Calculated properties

When Pb1 S4 Sn3 (space group Pm) is calculated with r2SCAN+rVV10, the lattice constant a is 6.233 Å, the lattice constant b is 4.063 Å and the lattice constant c is 8.325 Å.

When B2 C1 Ho1 Rh2 (space group I4/mmm) is calculated with DFT (PBEsol) (remark: not the ground state), the lattice constant a is 3.741 Å, the lattice constant c is 10.32 Å, the density is 9.303 g/cm³, the mean distance to the nearest neighbour is 1.908 Å and the shortest distance between two atoms is 1.493 Å.

When BaAlSnH (space group P3m1) is calculated with DFT (r2SCAN), the lattice constant a is 4.598 Å and the lattice constant c is 5.364 Å.

When a Se-for-Ti substitution (Se_Ti) in cubic SrTiO₃ (1 out of 8) is calculated with DFT (r2SCAN), the lattice constant a is 3.920 Å and the change in volume per atom is 0.999 %.

When an Au-for-Ag substitution (Au_Ag) in Ag2 Al1 Ba1 (space group P6₃/mmc) (1 out of 16) is calculated with DFT (r2SCAN), the lattice constant a is 4.623 Å, the lattice constant c is 11.59 Å, the mean distance from the doped site to its 6 nearest neighbours is 2.769 Å and the change in volume per atom is -0.293 %.

When Al1 Ga1 N1 P1 (space group P-4m2) is calculated with DFT (r2SCAN), the lattice constant a is 3.507 Å and the lattice constant c is 9.838 Å.

We ran DFT (r2SCAN) on Pd7Au (space group Fm-3m) and found that its lattice constant a is 7.874 Å.

We ran DFT (r2SCAN) on Sn substituting for Al in SrTiPt2Al (space group I-4m2) (1 in 5) and found that its lattice constant a is 4.222 Å, its lattice constant c is 11.50 Å, its mean distance from the doped site to its 4 nearest neighbours is 2.711 Å and its change in volume per atom is 1.253 %.

When a Pt-for-Co substitution (Pt_Co) in Co1 Ir1 La1 (space group Imma) (x_Pt = 8.33%) is calculated with DFT (r2SCAN), the lattice constant a is 5.214 Å, the lattice constant b is 5.472 Å, the lattice constant c is 7.403 Å, the mean distance from the doped site to its 6 nearest neighbours is 2.719 Å and the change in volume per atom is 1.001 %.

We ran DFT (r2SCAN) on Hf3SiO8 (space group Immm) (remark: doubtful: two programs disagree under PBEsol) and found that its lattice constant a is 6.175 Å, its lattice constant b is 6.563 Å and its lattice constant c is 6.627 Å.

When BaPdAg2 (space group R-3m) is calculated with DFT (r2SCAN), the lattice constant a is 4.683 Å, the lattice constant c is 16.45 Å, the density is 7.324 g/cm³, the mean distance to the nearest neighbour is 2.868 Å and the shortest distance between two atoms is 2.747 Å.

When C3 Si2 Ta1 (space group Cm) is calculated with DFT (r2SCAN), the lattice constant a is 12.03 Å, the lattice constant b is 3.175 Å and the lattice constant c is 7.671 Å.

We ran DFT (r2SCAN) on Mo4 Nb1 (space group I4/m) and found that its lattice constant a is 7.111 Å and its lattice constant c is 3.173 Å.

We ran DFT (PBEsol) on hexagonal YGaO3 (space group P63cm) and found that its lattice constant a is 6.037 Å and its lattice constant c is 11.60 Å. Experiment gives YGaO3 (P63cm) a = 6.065, c = 11.615 Å.

We ran DFT (r2SCAN) on Ni1 Si4 Zr4 (space group C2/m) and found that its lattice constant a is 9.851 Å, its lattice constant b is 3.734 Å and its lattice constant c is 8.626 Å.

We ran DFT (r2SCAN) on an As-for-Ge substitution (As_Ge) in Al2 Ge1 Ni5 (space group C2/m) (1 out of 4) and found that its lattice constant a is 5.231 Å, its lattice constant b is 5.234 Å, its mean distance from the doped site to its 12 nearest neighbours is 2.547 Å and its change in volume per atom is 0.208 %.

When ordered Sn₀.₂Ge₀.₆Si₀.₂ (space group Imm2) is calculated with DFT (r2SCAN), the lattice constant a is 4.096 Å, the lattice constant b is 4.101 Å and the lattice constant c is 29.11 Å.

When ordered Sn₀.₂₅Si₀.₇₅O₂ (space group C2) is calculated with DFT (r2SCAN), the lattice constant a is 7.162 Å, the lattice constant b is 7.109 Å and the lattice constant c is 7.161 Å.

When O4 P1 Y1 (space group P6₂22) is calculated with hybrid DFT (HSE06), the lattice constant a is 5.716 Å, the lattice constant c is 12.92 Å, the density is 2.506 g/cm³, the mean distance to the nearest neighbour is 1.625 Å and the mean distance from P to its 4 nearest neighbours is 1.528 Å. As measured, O4 P1 Y1 (xenotime (zircon type), I41/amd) has a density of 4.307 g/cm³ (299 K, X-ray density, X-ray diffraction).

When Au1 Fe2 Pt1 (space group P4/mmm) is calculated with DFT (PBEsol), the lattice constant a is 2.710 Å, the lattice constant c is 7.570 Å, the density is 15.05 g/cm³, the mean distance to the nearest neighbour is 2.661 Å and the shortest distance between two atoms is 2.645 Å.

When Al1 Nb1 Ni2 (space group P4/mmm) is calculated with DFT (r2SCAN), the lattice constant a is 2.771 Å and the lattice constant c is 6.695 Å.

When a Cu-for-As substitution (Cu_As) in Ag3 As1 S4 (space group Pmn2₁) (1 out of 4) is calculated with DFT (r2SCAN), the lattice constant a is 7.822 Å, the lattice constant b is 6.834 Å, the lattice constant c is 6.671 Å, the mean distance from the doped site to its 4 nearest neighbours is 2.203 Å and the change in volume per atom is -1.431 %.

When Mg1 Pb2 S3 (space group Immm) is calculated with DFT (r2SCAN), the lattice constant a is 3.969 Å, the lattice constant b is 5.825 Å and the lattice constant c is 12.34 Å.

We ran DFT (r2SCAN) on a La-for-Y substitution (La_Y) (10-fold site) in Ge6 Ni1 Y2 (space group Pm) (1 out of 8) and found that its lattice constant a is 3.980 Å, its lattice constant b is 4.067 Å, its lattice constant c is 10.97 Å, its mean distance from the doped site to its 10 nearest neighbours is 3.109 Å and its change in volume per atom is 1.508 %.